scandium(III) nitride (P6₃/mmc)
functional: WC
bulk modulus B0: 200 GPa
experimental value: ScN (Fm-3m): bulk modulus = 221 GPa (powder, synchrotron XRD in a diamond anvil cell to 53.9 GPa)

marcasite-type ruthenium diarsenide (Pnnm)
functional: r2SCAN+rVV10
bulk modulus B0: 168 GPa

NbAs (I41md)
functional: DFT (LDA)
bulk modulus B0: 186 GPa
experimental value: bulk modulus = 180 GPa (tetragonal, high-pressure XRD)

ordered Hf₀.₅Zr₀.₅WO₄ (P2/m)
functional: DFT (PBEsol)
bulk modulus B0: 232 GPa